DFT (PBEsol) run on hexagonal MoN (space group P6_3/mmc), substitutional S impurity at the N site, 1 in every 16 substituted finished: cell length a = 2.861 Å, unit-cell edge length c = 11.40 Å, ⟨d_NN⟩ (dopant site, 6-fold coordination) = 2.295 Å, lattice volume change on a per-atom basis = 2.794 %
r2SCAN meta-GGA run on rhombohedral ordered InP0.25As0.75 (space group R3m), substitutional S impurity at the As site (site 1 of 3), 1 in every 12 substituted finished: cell length a = 4.297 Å, unit-cell edge length c = 41.91 Å, ⟨d_NN⟩ (dopant site, 4-fold coordination) = 2.663 Å, lattice volume change on a per-atom basis = 0.523 %
DFT (PBE) run on hexagonal NiPdSi (space group P-62m) finished: cell length a = 6.155 Å, unit-cell edge length c = 3.504 Å, volumetric mass density = 8.372 g/cm³, average distance from each atom to its closest neighbor = 2.380 Å, shortest interatomic distance = 2.336 Å
r2SCAN meta-GGA run on tetragonal TaK2SbO6 (space group P4/mmm), substitutional N impurity at the O site (next to 2 Ta), 16.7% N-doped finished: cell length a = 4.032 Å, unit-cell edge length c = 7.938 Å, ⟨d_NN⟩ (dopant site, 2-fold coordination) = 2.036 Å, lattice volume change on a per-atom basis = 2.673 %
r2SCAN meta-GGA run on CSi5 (space group P-6m2) finished: cell length a = 3.575 Å, unit-cell edge length c = 18.08 Å
DFT (PBEsol) run on trigonal Zn3BeS3Se (space group P3m1) finished: cell length a = 3.739 Å, unit-cell edge length c = 12.37 Å
DFT (PBE) run on CsCl-type MnPd, substitutional Co impurity at the Mn site, 1 in every 16 substituted finished: cell length a = 3.099 Å, ⟨d_NN⟩ (dopant site, 8-fold coordination) = 2.660 Å, lattice volume change on a per-atom basis = -0.761 %
DFT (PBEsol) run on Pt2Si (space group P31m), Ag substituting for Pt (11-fold site), 1 in 18 finished: cell length a = 6.453 Å, unit-cell edge length c = 3.589 Å, ⟨d_NN⟩ (dopant site, 11-fold coordination) = 2.825 Å, lattice volume change on a per-atom basis = 0.401 %
DFT (PBEsol) run on trigonal Sn2GeGa5 (space group P3m1), substitutional As impurity at the Ga site (next to 7 Ga), 5% As-doped finished: cell length a = 4.140 Å, unit-cell edge length c = 13.01 Å, ⟨d_NN⟩ (dopant site, 7-fold coordination) = 2.765 Å, lattice volume change on a per-atom basis = 0.788 %
DFT (PBEsol) run on TlGeF3, Cd substituting for Tl in a sheet, 1 in 4 finished: cell length a = 4.611 Å, lattice constant b = 5.836 Å, height difference Δz between the highest and lowest atoms = 5.275 Å, ⟨d_NN⟩ (dopant site, 8-fold coordination) = 2.848 Å, change in the in-plane area per atom = -1.771 %
DFT (PBEsol) run on trigonal ordered CdSe0.5Te0.5 (space group P3m1) finished: cell length a = 4.442 Å, unit-cell edge length c = 7.275 Å, volumetric mass density = 5.761 g/cm³, average distance from each atom to its closest neighbor = 2.679 Å, average bond length from Cd to its 4 closest atoms = 2.725 Å
DFT (PBEsol) run on tetragonal K2Se (space group I4/mmm), (001) biaxial strain, ε_∥ = +1.5% finished: cell length a = 5.468 Å, unit-cell edge length c = 7.541 Å
DFT (PBE) run on tetragonal SnCs2Br2I4 (space group I4/mmm), substitutional Te impurity at the Br site, 1 in every 8 substituted finished: cell length a = 8.441 Å, unit-cell edge length c = 11.51 Å, mean distance between the dopant and the closest atom = 2.875 Å, lattice volume change on a per-atom basis = -0.681 %
DFT (PBE) run on RuNiSi4 (space group Cmmm), Ir substituting for Ru, under +3% of biaxial strain in the (110) plane ({100} on the underlying cubic axes), 1 in 4 finished: cell length a = 5.303 Å, lattice constant b = 5.655 Å, unit-cell edge length c = 5.846 Å, ⟨d_NN⟩ (dopant site, 8-fold coordination) = 2.493 Å, lattice volume change on a per-atom basis = 0.337 %
PBE+D3(BJ) run on trigonal WTaS3Te (space group P3m1), substitutional N impurity at the S site (site 3 of 3), 16.7% N-doped finished: cell length a = 3.275 Å, unit-cell edge length c = 12.10 Å, ⟨d_NN⟩ (dopant site, 3-fold coordination) = 2.080 Å, lattice volume change on a per-atom basis = -4.280 %
DFT (PBEsol) run on RbAu (space group Pm-3m), Pt substituting for Au, 6.25% Pt finished: cell length a = 4.014 Å, ⟨d_NN⟩ (dopant site, 8-fold coordination) = 3.411 Å, lattice volume change on a per-atom basis = -1.146 %
DFT (PBE) run on LaIrGe3 (space group I4mm) finished: cell length a = 4.472 Å, unit-cell edge length c = 10.18 Å, volumetric mass density = 8.961 g/cm³, average distance from each atom to its closest neighbor = 2.609 Å, shortest interatomic distance = 2.420 Å [measured: a = 4.434 Å (single crystal, 300 K, single-crystal X-ray diffraction)]
DFT (PBE) run on trigonal ordered Ge0.25Si0.75 (space group P3m1), substitutional Al impurity at the Ge site, -1.5% biaxial strain in the (0001) plane, 1/9 doping finished: cell length a = 3.844 Å, unit-cell edge length c = 6.511 Å, ⟨d_NN⟩ (dopant site, 4-fold coordination) = 2.420 Å, lattice volume change on a per-atom basis = 0.509 %
DFT (PBE) run on orthorhombic ordered TaAs0.5P0.5 (space group Imm2), substitutional Se impurity at the P site, 1 in every 9 substituted finished: cell length a = 3.385 Å, lattice constant b = 3.426 Å, unit-cell edge length c = 11.60 Å, ⟨d_NN⟩ (dopant site, 6-fold coordination) = 2.616 Å, lattice volume change on a per-atom basis = 0.573 %
r2SCAN meta-GGA run on tetragonal InSc2N3 (space group I4/mmm), substitutional Zr impurity at the Sc site, 1 in every 10 substituted finished: cell length a = 3.227 Å, unit-cell edge length c = 13.76 Å, ⟨d_NN⟩ (dopant site, 6-fold coordination) = 2.257 Å, lattice volume change on a per-atom basis = 0.377 %
PBE+D3(BJ) run on hexagonal SbNbS4 (space group P-6m2), substitutional Hf impurity at the Nb site, 1 in every 4 substituted finished: cell length a = 3.435 Å, unit-cell edge length c = 12.05 Å, ⟨d_NN⟩ (dopant site, 6-fold coordination) = 2.553 Å, lattice volume change on a per-atom basis = 1.808 %
DFT (PBEsol) run on trigonal GaIn2N3 (space group P3m1), substitutional Pb impurity at the In site (site 4 of 4), 1 in every 12 substituted finished: cell length a = 3.424 Å, unit-cell edge length c = 16.86 Å, ⟨d_NN⟩ (dopant site, 4-fold coordination) = 2.194 Å, lattice volume change on a per-atom basis = 1.126 %
DFT (PBEsol) run on hexagonal PbAlZr4 (space group P-6m2) finished: cell length a = 4.982 Å, unit-cell edge length c = 5.886 Å, volumetric mass density = 7.863 g/cm³, average distance from each atom to its closest neighbor = 2.875 Å, shortest interatomic distance = 2.872 Å
DFT (PBEsol) run on stishovite (SiO2) (space group P42/mnm), Ga substituting for Si, 1 in 8 finished: cell length a = 4.239 Å, unit-cell edge length c = 2.718 Å, ⟨d_NN⟩ (dopant site, 6-fold coordination) = 1.914 Å, lattice volume change on a per-atom basis = 3.479 %
DFT (PBEsol) run on trigonal ordered Mg0.5Zn0.5O (space group P3m1) finished: cell length a = 3.265 Å, unit-cell edge length c = 5.123 Å, volumetric mass density = 4.273 g/cm³, average distance from each atom to its closest neighbor = 1.971 Å, shortest interatomic distance = 1.963 Å
DFT (PBEsol) run on CsRb3 (space group Fm-3m), Sr substituting for Cs, 1 in 8 finished: cell length a = 11.25 Å, ⟨d_NN⟩ (dopant site, 8-fold coordination) = 4.681 Å, lattice volume change on a per-atom basis = -2.250 %
rev-vdW-DF2 run on rhombohedral GeI2 (space group R-3m) finished: cell length a = 4.234 Å, unit-cell edge length c = 20.82 Å, volumetric mass density = 5.030 g/cm³, average distance from each atom to its closest neighbor = 3.018 Å, average spacing between neighboring layers = 6.941 Å
PBE+D3(BJ) run on triclinic Re3S4Cl (space group P-1) finished: cell length a = 6.336 Å, lattice constant b = 6.388 Å, unit-cell edge length c = 8.574 Å, volumetric mass density = 7.491 g/cm³, average distance from each atom to its closest neighbor = 2.378 Å, average spacing between neighboring layers = 7.928 Å
DFT (PBEsol) run on FeB-type LaSi, substitutional As impurity at the Si site, 1 in every 16 substituted finished: cell length a = 8.344 Å, lattice constant b = 3.976 Å, unit-cell edge length c = 5.982 Å, ⟨d_NN⟩ (dopant site, 2-fold coordination) = 2.694 Å, lattice volume change on a per-atom basis = 0.198 %
r2SCAN meta-GGA run on orthorhombic RhCaO3 (space group Cmcm), substitutional N impurity at the O site (4-fold site), 5.56% N-doped finished: cell length a = 3.117 Å, lattice constant b = 9.819 Å, unit-cell edge length c = 7.287 Å, ⟨d_NN⟩ (dopant site, 2-fold coordination) = 1.803 Å, lattice volume change on a per-atom basis = 0.036 %
DFT (PBEsol) run on rhombohedral ordered Hf0.5Zr0.5W0.5Mo1.5 (space group R3m), substitutional Fe impurity at the Mo site, 1 in every 12 substituted finished: cell length a = 5.285 Å, unit-cell edge length c = 13.03 Å, ⟨d_NN⟩ (dopant site, 6-fold coordination) = 2.599 Å, lattice volume change on a per-atom basis = -1.355 %
DFT (PBEsol) run on Co2NiAg (space group P3m1), Cu substituting for Ni (site 2 of 2), 25% Cu finished: cell length a = 2.581 Å, unit-cell edge length c = 16.90 Å, ⟨d_NN⟩ (dopant site, 12-fold coordination) = 2.542 Å, lattice volume change on a per-atom basis = 0.786 %